First-principles data

Compound & Space group & Case & Functional & Remark & Result & measured \\
\hline
AgBr & Cmcm & on the lattice of InBr & GLLB-SC & - & electron band mass 0.28 mₑ & unstrained AgBr (Fm-3m): electron mass = 0.215 m_e \\
Al$_{2}$GaP$_{2}$N & P3m1 & - & DFT-PBEsol & - & mass density 3.301 g/cc; mean nearest-neighbor separation 2.127 Å; lattice parameter a 3.606 Å; c 8.918 Å; average of the 4 shortest interatomic distances from the N site 2.077 Å & - \\
Li3FeP2O8 & P21/m & - & DFT-r2SCAN & - & net spin moment 0.00 Bohr magnetons per atom & - \\
Sn2GeSiO8 & Cmm2 & - & DFT-PBE & - & electron band mass 0.22 mₑ & - \\
Be$_{2}$RuPt & P4/mmm & at 6 GPa & CHGNet 0.3.0 (machine-learned potential) & - & atomic volume 10.9 A^3/atom & - \\
Sn$_{2}$NiAu & R3 & - & DFT (LDA) & - & near-Fermi-level density of states (DOS, window half-width ≈ 0.4 eV) 0.489 states/eV per atom & - \\
Zn$_{2}$CdMg$_{3}$Se$_{6}$ & P3m1 & - & DFT-PBE & - & lattice parameter a 4.200 Å; c 20.63 Å; mass density 4.162 g/cc; mean nearest-neighbor separation 2.547 Å & - \\
Al & - & -1.2% biaxial strain in the (110) plane & DFT-PBE & - & mass density 2.743 g/cc; mean nearest-neighbor separation 2.821 Å; shortest Al–neighbor distance in the first coordination shell 2.821 Å; longest Al–neighbour distance in the first coordination sphere 2.903 Å; out-of-plane strain ε$_{⊥}$ for the (110) orientation 1.687 % & unstrained Al (Fm-3m): density = 2.71 g/cm³ (rolled) \\
Ni$_{3}$PdGeSi & Pmma & at 3 GPa & DFT-r2SCAN & - & near-Fermi-level density of states (DOS, window half-width ≈ 0.4 eV) 0.523 states/eV per atom & - \\
NbTiPb$_{2}$O$_{6}$ & P4/mmm & -2.25% biaxial strain in the (001) plane & DFT-PBEsol & - & calculated band gap 0.00 eV & - \\
GaSc$_{2}$N$_{3}$ & P$\bar{3}$m1 & -1% biaxial strain in the (0001) plane & GW (G0W0 from PBE) & - & calculated minimum direct energy gap 2.897 eV & - \\
nitratine (NaNO$_{3}$) & - & at 6 GPa & DFT-PBE & - & static dielectric constant 5.7 & NaNO3 (R-3c) at ambient pressure: static permittivity = 5.2 (293 K) \\
Sn$_{2}$KAsBr$_{2}$ & P$\bar{6}$m2 & - & DFT-PBE & - & formation energy per atom -0.76 eV per atom & - \\
TaBiPb$_{2}$O$_{6}$ & Amm2 & +1.5% biaxial strain in the (100) plane & PET-OMat-S (machine-learned potential) & - & atomic volume 18.3 A^3/atom & - \\
H$_{2}$TeO$_{4}$ & P2$_{1}$2$_{1}$2$_{1}$ & -2.25% biaxial strain in the (001) plane & rev-vdW-DF2 & - & atomic volume 11.1 A^3/atom & - \\
Ga$_{2}$InSb$_{2}$As & Imm2 & on the lattice of InAl2Sb2As & PET-OMat-S (machine-learned potential) & without LO-TO splitting & maximum zone-center phonon frequency (no LO-TO splitting) 233 cm-1 & - \\
CaBaF$_{2}$Cl$_{2}$ & R3m & - & DFT-PBEsol & - & electron band mass 0.48 mₑ & - \\
Ti$_{4}$CuPd & P4/mmm & - & vdW-DF & doubtful: it includes the strain energy of another functional's geometry & formation energy per atom 0.26 eV per atom & - \\
β-quartz GeO$_{2}$ & - & at 4 GPa & DFT-PBE & - & electron band mass 0.40 mₑ & - \\
RhW & P$\bar{6}$m2 & - & DFT-PBEsol & - & elastic constant C$_{13}$ 195.5 GPa; elastic constant C$_{44}$ 144.1 GPa; Poisson's ratio (Voigt–Reuss–Hill average) 0.331; longitudinal sound speed in the polycrystalline material 5.356 km/s; transverse sound velocity v$_{t}$ of the polycrystalline aggregate 2.689 km/s; elastic-constant Debye temperature T$_{D}$ 368.0 K & - \\
NaBiO2 & C2/c & - & MACE-MPA-0 (machine-learned potential) & - & atomic volume 16.0 A^3/atom & volume = 15.60 Å³/atom (diffraction) \\
TaBi$_{3}$O$_{7}$ & P$\bar{1}$ & - & HSE06@PBE & - & calculated band gap 3.69 eV & - \\
BiCuO$_{2}$ & Pnma & - & MACE-MPA-0 (machine-learned potential) & - & isotropic shear modulus μ (Hill approximation) 17.81 GPa; modulus of elasticity (Hill average) 49.68 GPa; Poisson's ratio (Voigt–Reuss–Hill average) 0.395; longitudinal sound speed in the polycrystalline material 3.486 km/s; transverse sound velocity v$_{t}$ of the polycrystalline aggregate 1.455 km/s; elastic-constant Debye temperature T$_{D}$ 198.6 K & - \\
CdS & P63mc & on the lattice of CdSe & DFT-PBEsol & - & calculated minimum direct energy gap 0.798 eV & unstrained CdS (wurtzite, P63mc): band gap = 2.5 eV (bulk) \\